First-principles data

[DFT-PBEsol] collapsed tetragonal CaFe2As2 (I4/mmm): volume = 15.8 Å³/atom
[DFT-PBEsol] VZr2CN2 (I4mm, no. 107): volume = 11.2 Å³/atom
[DFT-PBEsol] B1 LiCl: volume = 16.2 Å³/atom; vs experiment: volume 17.00 Å³/atom (diffraction)
[DFT-PBEsol] Ag3Pd (Pm-3m): volume = 16.0 Å³/atom
[DFT-PBEsol] Ga2AlN3 (I-4m2): volume = 11.1 Å³/atom
[revPBE] AlInN2 (R-3m, no. 166): volume = 10.9 Å³/atom
[DFT-PBEsol] body-centered cubic Nb: volume = 17.5 Å³/atom; vs experiment: volume 18.56 Å³/atom (diffraction)
[DFT-PBE] CsCl-type SbIn (Pm-3m, no. 221): volume = 27.5 Å³/atom; vs experiment: SbIn (F-43m): volume 34.12 Å³/atom (diffraction)
[PET-OMAD-S (machine-learned potential)] cubic KTaO3, at 4 GPa: volume = 12.4 Å³/atom; vs experiment: KTaO3 (Pm-3m) at ambient pressure: volume 12.69 Å³/atom (298 K, diffraction)
[PET-OMAD-S (machine-learned potential)] Si2P2O (Cmc21): volume = 18.2 Å³/atom
[non-SCC DFTB (tight binding)] rutile-type SiO2, at 2 GPa: volume = 7.4 Å³/atom; vs experiment: SiO2 (P42/mnm) at ambient pressure: volume 7.75 Å³/atom (diffraction)
[LAK] GeSiO4 (I-4, no. 82): volume = 15.4 Å³/atom
[DFT-r2SCAN] WC-type MoP: volume = 14.5 Å³/atom; vs experiment: volume 14.35 Å³/atom (diffraction)
[DFT-PBEsol] MgGa2GeN4 (I-4, no. 82): volume = 11.5 Å³/atom
[PET-OMAD-S (machine-learned potential)] defect chalcopyrite HgIn2Te4 (I-4, no. 82): volume = 34.3 Å³/atom; vs experiment: volume 33.81 Å³/atom (diffraction)
[MS2] cristobalite-type BAsO4 (I-4, no. 82), at 9 GPa: volume = 10.0 Å³/atom; vs experiment: BAsO4 (I-4) at ambient pressure: volume 11.26 Å³/atom (diffraction)
[DFT-PBEsol] L12 PdCu3, +0.8% biaxial strain in the (001) plane: volume = 12.3 Å³/atom; vs experiment: unstrained PdCu3 (Pm-3m): volume 12.56 Å³/atom (diffraction)
[DFT-PBEsol] InTe (Fm-3m, no. 225): volume = 29.2 Å³/atom; vs experiment: volume 29.22 Å³/atom (diffraction)
[PET-MAD-S 1.6 (machine-learned potential)] AlB2-type HfB2 (P6/mmm, no. 191), at 7.5 GPa: volume = 9.4 Å³/atom; vs experiment: HfB2 (P6/mmm) at ambient pressure: volume 9.90 Å³/atom (diffraction)
[DFT-PBEsol] MgZnO2 (R-3m, no. 166), +1.6% uniaxial strain along [1-100]: volume = 9.6 Å³/atom
[PET-MAD-S 1.6 (machine-learned potential)] wurtzite MgS (P63mc): volume = 22.7 Å³/atom; vs experiment: MgS (Fm-3m): volume 17.61 Å³/atom (diffraction)
[DFT-PBEsol] Cr3W (Fm-3m, no. 225): volume = 12.4 Å³/atom
[DFT-r2SCAN] rock salt ZrN (Fm-3m, no. 225), +3.6% biaxial strain in the (001) plane: volume = 12.7 Å³/atom; vs experiment: unstrained ZrN (Fm-3m): volume 11.99 Å³/atom (diffraction)
[DFT (LDA)] rock salt BaSe (Fm-3m, no. 225), at 3 GPa: volume = 32.2 Å³/atom; vs experiment: BaSe (Fm-3m) at ambient pressure: volume 35.94 Å³/atom (diffraction)
[MACE-MPA-0 (machine-learned potential)] Ti2CGe MAX phase (P63/mmc), +2% biaxial strain in the (0001) plane: volume = 13.7 Å³/atom
[DFT-PBE] LaRuSi3 (I4mm, no. 107): volume = 18.4 Å³/atom
[DFT-PBE] zinc-blende ZnS (F-43m): volume = 20.2 Å³/atom; vs experiment: volume 19.84 Å³/atom (diffraction)
[PET-OMat-S (machine-learned potential)] defect chalcopyrite CdIn2Se4 (I-4): volume = 30.5 Å³/atom
[rigid-ion Morse (force field)] akimotoite (MgSiO3), at 3 GPa: volume = 9.1 Å³/atom; vs experiment: MgSiO3 (R-3) at ambient pressure: volume 8.75 Å³/atom (diffraction)
[DFT (LDA)] L21 ScNi2Ga: volume = 12.8 Å³/atom; vs experiment: volume 13.67 Å³/atom (diffraction)
[MACE-MPA-0 (machine-learned potential)] TiAgAl2 (P4/mmm, no. 123): volume = 15.9 Å³/atom
[DFT-PBEsol] ZnO (F-43m): volume = 11.8 Å³/atom; vs experiment: ZnO (P63mc): volume 11.90 Å³/atom (293 K, diffraction)